Calculated properties

K2PtBr4 (potassium platinum bromide) (P4/mmm) was studied in r2SCAN, where its volume equals 34.0 Å³ per atom.
Within r²SCAN+rVV10, CuBSeS (Cc) is found to have a volume of 15.3 Å³ per atom.
Dy4MgS7 (dysprosium magnesium sulfide) (Cm) was studied in r²SCAN+rVV10, where its volume equals 21.7 Å³ per atom.
Within r2SCAN, CaNi5 intermetallic (P6/mmm) is found to have a volume of 13.4 Å³ per atom.
Within r2SCAN, NiMgGe2O6 (C2/c) is found to have a volume of 10.8 Å³ per atom.
La3InTe6 (lanthanum indium telluride) (Cmc21) was studied in r²SCAN+rVV10, where its volume equals 36.6 Å³ per atom.
Within HSE06, TiGe7O16 (Immm) is found to have a volume of 9.4 Å³ per atom.
BaCa2Y6O12 (barium calcium yttrium oxide) (P-6) was studied in PBE0, where its volume equals 14.5 Å³ per atom.
Ca2Pt6Si (calcium platinum silicide) (C2/m) was studied in r2SCAN, where its volume equals 17.6 Å³ per atom.
MoTcB (molybdenum technetium boride) (Cmcm) was studied in r2SCAN, where its volume equals 11.7 Å³ per atom.
Experimentally, BAs (F-43m) has a volume of 13.63 Å³/atom (diffraction). cubic BAs was studied in B3LYP, where its volume equals 14.0 Å³ per atom.
When GeS2 (I-42d) is measured, the volume is 22.88 Å³/atom (diffraction). GeS2 (Ibam) was studied in r²SCAN+rVV10, where its volume equals 25.7 Å³ per atom.
Within r2SCAN, MnMgPF (P4/nmm) is found to have a volume of 14.0 Å³ per atom.
Within HSE06, Ba2PbCeO6 (barium lead cerium oxide) (R-3) is found to have a volume of 16.2 Å³ per atom.
Experimentally, MgAl2O4 (Fd-3m) has a volume of 9.87 Å³/atom (diffraction). Within r2SCAN, MgAl2O4 (R3m) is found to have a volume of 9.4 Å³ per atom.
Within r2SCAN, Sr2Zn3In intermetallic (Cm) is found to have a volume of 25.3 Å³ per atom.
Within HSE06, K2Nb3Cl9 (potassium niobium chloride) (C2/m) is found to have a volume of 27.2 Å³ per atom.
TmCoGe (thulium cobalt germanide) (Pnma) was studied in r2SCAN, where its volume equals 17.0 Å³ per atom.
Al2V2O7 (aluminum vanadium oxide) (C2/c) was studied in r²SCAN+U, where its volume equals 11.4 Å³ per atom.
Sc3Te4 (scandium telluride) (Cmmm) was studied in r2SCAN, where its volume equals 28.5 Å³ per atom.
Within r2SCAN, YGa3 (Pm-3m) is found to have a volume of 19.1 Å³ per atom.
Within r2SCAN, Th3OsPt2 intermetallic (Pnma) is found to have a volume of 25.4 Å³ per atom.
In experiments on TlGaTe2 (I4/mcm), the volume is 30.48 Å³/atom (diffraction). Within r²SCAN+rVV10, TlGaTe2 (thallium gallium telluride) (I4/mcm) is found to have a volume of 30.6 Å³ per atom.
BaP8 (P-1) was studied in r2SCAN, where its volume equals 22.5 Å³ per atom.